Compound & Symmetry & System & Method & Remark & Result & measured \\
\hline
ZrCu2Zn & Fm-3m & - & DFT (r2SCAN) & - & formation enthalpy -0.25 eV/atom & - \\
tetragonal CuCa$_2$O$_2$Br$_2$ & I4/mmm, no. 139 & - & r2SCAN linear response, Monte Carlo & - & linear-response Néel temperature T$_N$ 236 K & - \\
cubic VHfF$_6$ & Fm$\bar{3}$m, no. 225 & - & DFT-PBE & - & largest site-resolved magnetic moment 2.21 μ_B; magnetization 0.00 T; ferromagnetic stabilization energy relative to the lowest competing magnetic order -7 meV per magnetic atom & - \\
triclinic SnHg$_2$F$_6$ & P$\bar{1}$, no. 2 & - & hybrid DFT (HSE06) & - & theoretical E$_g$ 3.49 eV & - \\
monoclinic PdGdKO$_3$ & C2/m, no. 12 & - & r2SCAN+rVV10 & - & mean atomic volume 14.8 Å3/atom & volume 15.04 Å³/atom (294 K, diffraction) \\
triclinic sodium copper trifluoride & P$\bar{1}$, no. 2 & - & DFT (r2SCAN) & - & theoretical density 4.09 g cm⁻³; decomposition energy (negative if stable) -8 meV/atom & - \\
triclinic FeSc$_2$ & P$\bar{1}$, no. 2 & - & DFT (r2SCAN) & - & theoretical density 4.07 g cm⁻³; cohesive energy E$_c$ 4.21 eV/atom; density of states at the Fermi level 0.647 per eV per atom & - \\
monoclinic Ag$_2$SrBr$_4$ & C2/m, no. 12 & - & HSEsol & - & mean atomic volume 31.1 Å3/atom & - \\
tetragonal GaLi$_2$NaP$_2$ & P$\bar{4}$m2, no. 115 & - & r2SCAN+rVV10 & - & mean atomic volume 17.0 Å3/atom & - \\
tetragonal Os$_2$ReTa$_2$Zr & P4/mmm, no. 123 & compare: mixture & LDA against the same mixture & - & energy above the competing phase assemblage in the local-density approximation 24 meV/atom & - \\
orthorhombic Cr$_5$Li$_{13}$O$_{18}$ & Fdd2, no. 43 & - & r2SCAN+U+rVV10 & the magnetic order is undecided & largest site-resolved magnetic moment 1.68 μ_B; magnetization 0.20 T; ferromagnetic stabilization energy relative to the lowest competing magnetic order -0.8 meV per magnetic atom & - \\
orthorhombic Gd$_4$O$_4$Se$_3$ & Amm2, no. 38 & - & DFT-PBE & - & formation enthalpy -2.79 eV/atom & - \\
rhombohedral Hf$_4$LuO$_3$ & R$\bar{3}$m, no. 166 & - & hybrid DFT (HSE06) & - & magnetic moment per atom 0.00 μB/atom & - \\
monoclinic Fe$_4$TmBaO$_7$ & C2, no. 5 & - & r2SCAN+U & 4f levels left out & theoretical direct gap E$_g$^dir 1.35 eV & - \\
cubic TcCsBr$_3$ & Pm$\bar{3}$m, no. 221 & - & hybrid DFT (HSE06) & - & formation enthalpy -1.03 eV/atom & - \\
orthorhombic distrontium silicide & - & - & HSE06, on r2SCAN+rVV10's cells & - & pressure derivative of the energy gap calculated with HSE06 -47 meV per GPa; HSE06 hydrostatic gap deformation potential ∂E$_g$/∂ln V 1.46 eV & - \\